Q: What does r²SCAN shifted to the HSE06 gap with spin–orbit coupling give for BaIr₄In₂Sn₄ (#121)?
A: The refractive index at long wavelengths is 4.79, the electronic permittivity is 23.0, the refractive index at 589 nm is 4.89, the birefringence at long wavelengths is 0.265, the birefringence at 589 nm is 0.438 and the onset of direct absorption at 1 per μm is 0.44 eV.

Q: What does r²SCAN+rVV10 shifted to the HSE06 gap give for C₁₂H₁₂Ag₂CoN₈ (#114)?
A: The refractive index at long wavelengths is 1.75, the electronic permittivity is 3.07, the refractive index at 589 nm is 1.78, the birefringence at long wavelengths is 0.019, the birefringence at 589 nm is 0.017 and the Abbe number is 36.

Task: estimate the r²SCAN+rVV10 shifted to the HSE06 gap result for K₄OI₂ (#139).
Answer: refractive index at long wavelengths 1.70, electronic permittivity 2.90, refractive index at 589 nm 1.75, birefringence at long wavelengths 0.014, birefringence at 589 nm 0.015 and onset of direct absorption at 1 per μm 2.92 eV

Task: estimate the r²SCAN+U shifted to the HSE06 gap result for LuUO₄ (#166).
Answer: refractive index at long wavelengths 2.21, electronic permittivity 4.88, refractive index at 589 nm 2.28, birefringence at long wavelengths 0.130, birefringence at 589 nm 0.127 and Abbe number 20

Task: estimate the r²SCAN+U+rVV10 shifted to the HSE06 gap result for KBa2MnCl8 (P-1).
Answer: refractive index at long wavelengths 1.86, electronic permittivity 3.46, refractive index at 589 nm 2.31, birefringence at long wavelengths 0.193, birefringence at 589 nm 0.659 and onset of direct absorption at 1 per μm 2.10 eV

Task: estimate the r²SCAN shifted to the HSE06 gap result for Na₃Ti₂O₂(PO₄)₂F (#42).
Answer: refractive index at long wavelengths 1.70, electronic permittivity 2.90, refractive index at 589 nm 1.73, birefringence at long wavelengths 0.105, birefringence at 589 nm 0.110 and Abbe number 42

Task: estimate the r²SCAN shifted to the HSE06 gap with spin–orbit coupling result for Li2TlNpO6 (R3).
Answer: refractive index at long wavelengths 2.29, electronic permittivity 5.25, refractive index at 589 nm 2.47, birefringence at long wavelengths 0.000, birefringence at 589 nm 0.027 and onset of direct absorption at 1 per μm 2.40 eV

Task: estimate the r²SCAN shifted to the HSE06 gap result for KLaSiO₄ (#62).
Answer: refractive index at long wavelengths 1.77, electronic permittivity 3.12, refractive index at 589 nm 1.79, birefringence at long wavelengths 0.036, birefringence at 589 nm 0.037 and Abbe number 57
In experiments on KLaSiO4 (hexagonal), the refractive index is 1.84 (at 589 nm, along c).

Q: What does r²SCAN shifted to the HSE06 gap give for SrBi₂IrO₆ (#14)?
A: The refractive index at long wavelengths is 2.58, the electronic permittivity is 6.66, the refractive index at 589 nm is 2.47, the birefringence at long wavelengths is 0.205, the birefringence at 589 nm is 0.663 and the onset of direct absorption at 1 per μm is 1.40 eV.

Task: estimate the r²SCAN shifted to the HSE06 gap result for BiCoSe (#198).
Answer: refractive index at long wavelengths 5.05, electronic permittivity 25.5, refractive index at 589 nm 4.86, onset of direct absorption at 1 per μm 0.94 eV, calculated onset above band gap 0.11 eV and onset of direct absorption at 10 per μm 1.17 eV

Task: estimate the r²SCAN shifted to the HSE06 gap result for K2BaNpO5 (Immm).
Answer: refractive index at long wavelengths 1.84, electronic permittivity 3.38, refractive index at 589 nm 1.87, birefringence at long wavelengths 0.060, birefringence at 589 nm 0.062 and Abbe number 35

Q: What does r²SCAN+U+rVV10 shifted to the HSE06 gap give for MgMn5FeO12 (P1)?
A: The refractive index at long wavelengths is 2.31, the electronic permittivity is 5.35, the refractive index at 589 nm is 2.45, the birefringence at long wavelengths is 0.397, the birefringence at 589 nm is 0.464 and the onset of direct absorption at 1 per μm is 2.61 eV.

Task: estimate the r²SCAN+rVV10 shifted to the HSE06 gap result for RbInOSe (#26).
Answer: refractive index at long wavelengths 1.97, electronic permittivity 3.88, refractive index at 589 nm 2.08, birefringence at long wavelengths 0.205, birefringence at 589 nm 0.274 and onset of direct absorption at 1 per μm 2.84 eV

Q: What does r²SCAN+rVV10 shifted to the HSE06 gap give for ZrMo₂O₈ (#12)?
A: The refractive index at long wavelengths is 2.12, the electronic permittivity is 4.51, the refractive index at 589 nm is 2.19, the birefringence at long wavelengths is 0.098, the birefringence at 589 nm is 0.107 and the Abbe number is 23.

Q: What does r²SCAN+rVV10 shifted to the HSE06 gap give for C10H8F2O2 (P-1)?
A: The refractive index at long wavelengths is 1.63, the electronic permittivity is 2.67, the refractive index at 589 nm is 1.65, the birefringence at long wavelengths is 0.094, the birefringence at 589 nm is 0.100 and the Abbe number is 64.

Q: What does r²SCAN shifted to the HSE06 gap give for Sc₂SiO₅ (#141)?
A: The refractive index at long wavelengths is 1.80, the electronic permittivity is 3.24, the refractive index at 589 nm is 1.83, the birefringence at long wavelengths is 0.058, the birefringence at 589 nm is 0.060 and the Abbe number is 44.
In the lab, Sc2SiO5 (monoclinic C2/c) shows a refractive index of 1.86 (single crystal, greatest principal value).

Q: What does r²SCAN+rVV10 shifted to the HSE06 gap give for CaBr₂·6H₂O (#150)?
A: The refractive index at long wavelengths is 1.61, the electronic permittivity is 2.60, the refractive index at 589 nm is 1.63, the birefringence at long wavelengths is 0.055, the birefringence at 589 nm is 0.056 and the Abbe number is 47.

Q: What does r²SCAN+rVV10 shifted to the HSE06 gap give for Sr₃Se₂S (#164)?
A: The refractive index at long wavelengths is 2.14, the electronic permittivity is 4.58, the refractive index at 589 nm is 2.23, the birefringence at long wavelengths is 0.002, the birefringence at 589 nm is 0.001 and the Abbe number is 16.

Q: What does r²SCAN shifted to the HSE06 gap with spin–orbit coupling give for defect chalcopyrite CdGa₂Te₄ (#82)?
A: The refractive index at long wavelengths is 2.94, the electronic permittivity is 8.63, the refractive index at 589 nm is 3.46, the birefringence at long wavelengths is 0.003, the birefringence at 589 nm is 0.079 and the onset of direct absorption at 1 per μm is 1.86 eV.
Experimentally, it has a refractive index of 3 (spectroscopic ellipsometry).

Q: What does r²SCAN+rVV10 shifted to the HSE06 gap give for NaPuI₄ (#12)?
A: The refractive index at long wavelengths is 1.93, the electronic permittivity is 3.72, the refractive index at 589 nm is 1.98, the birefringence at long wavelengths is 0.068, the birefringence at 589 nm is 0.079 and the Abbe number is 22.

Q: What does r²SCAN shifted to the HSE06 gap give for BaSrCr₂O₈ (#148)?
A: The refractive index at long wavelengths is 2.00, the electronic permittivity is 3.98, the refractive index at 589 nm is 2.06, the birefringence at long wavelengths is 0.014, the birefringence at 589 nm is 0.015 and the Abbe number is 21.

Q: What does r²SCAN shifted to the HSE06 gap give for RbLiFeSe₂ (#119)?
A: The refractive index at long wavelengths is 2.07, the electronic permittivity is 4.30, the refractive index at 589 nm is 2.17, the birefringence at long wavelengths is 0.100, the birefringence at 589 nm is 0.133 and the Abbe number is 11.

Q: What does r²SCAN+rVV10 shifted to the HSE06 gap give for C₆H₁₀ClN₃ (#15)?
A: The refractive index at long wavelengths is 1.71, the electronic permittivity is 2.94, the refractive index at 589 nm is 1.75, the birefringence at long wavelengths is 0.170, the birefringence at 589 nm is 0.184 and the Abbe number is 25.

Task: estimate the r²SCAN+rVV10 shifted to the HSE06 gap result for NaMg₂InSe₄ (#121).
Answer: refractive index at long wavelengths 2.16, electronic permittivity 4.68, refractive index at 589 nm 2.28, birefringence at long wavelengths 0.016, birefringence at 589 nm 0.024 and Abbe number 12

Task: estimate the r²SCAN+rVV10 shifted to the HSE06 gap result for lizardite-2H1 (Mg₃Si₂O₅(OH)₄).
Answer: refractive index at long wavelengths 1.54, electronic permittivity 2.38, refractive index at 589 nm 1.55, birefringence at long wavelengths 0.029, birefringence at 589 nm 0.029 and Abbe number 82
As measured, Mg3Si2O5(OH)4 (antigorite) has a refractive index of 1.57 (single crystal, at 589 nm, mean refractive index). As measured, Mg3Si2O5(OH)4 (serpentine) has a size of the birefringence of 0.013 (at 589 nm).

Q: What does r²SCAN+rVV10 shifted to the HSE06 gap give for Na₂YSbSe₄ (#10)?
A: The refractive index at long wavelengths is 2.86, the electronic permittivity is 8.18, the refractive index at 589 nm is 3.35, the birefringence at long wavelengths is 0.284, the birefringence at 589 nm is 0.545 and the onset of direct absorption at 1 per μm is 2.08 eV.

Task: estimate the r²SCAN shifted to the HSE06 gap result for La₆OsO₁₂ (#148).
Answer: refractive index at long wavelengths 2.15, electronic permittivity 4.63, refractive index at 589 nm 2.18, birefringence at long wavelengths 0.134, birefringence at 589 nm 0.134 and onset of direct absorption at 1 per μm 1.55 eV

Q: What does r²SCAN shifted to the HSE06 gap give for Rb₃LiZn₂F₈ (#164)?
A: The refractive index at long wavelengths is 1.44, the electronic permittivity is 2.06, the refractive index at 589 nm is 1.44, the birefringence at long wavelengths is 0.015, the birefringence at 589 nm is 0.016 and the Abbe number is 93.

Task: estimate the r²SCAN shifted to the HSE06 gap result for Li₂HPO₄ (#31).
Answer: refractive index at long wavelengths 1.54, electronic permittivity 2.36, refractive index at 589 nm 1.55, birefringence at long wavelengths 0.019, birefringence at 589 nm 0.019 and Abbe number 84

Q: What does r²SCAN+rVV10 shifted to the HSE06 gap give for BaAgCmTe₃ (#63)?
A: The refractive index at long wavelengths is 2.85, the electronic permittivity is 8.14, the refractive index at 589 nm is 3.32, the birefringence at long wavelengths is 0.072, the birefringence at 589 nm is 0.077 and the onset of direct absorption at 1 per μm is 2.06 eV.

Q: What does r²SCAN+rVV10 shifted to the HSE06 gap give for Li₃SmTb₂Te₆ (#12)?
A: The refractive index at long wavelengths is 2.79, the electronic permittivity is 7.77, the refractive index at 589 nm is 3.21, the birefringence at long wavelengths is 0.132, the birefringence at 589 nm is 0.264 and the onset of direct absorption at 1 per μm is 2.73 eV.

Q: What does r²SCAN+U+rVV10 shifted to the HSE06 gap give for Bi2MnCl8 (C2/m)?
A: The refractive index at long wavelengths is 2.14, the electronic permittivity is 4.58, the refractive index at 589 nm is 2.22, the birefringence at long wavelengths is 0.133, the birefringence at 589 nm is 0.149 and the Abbe number is 19.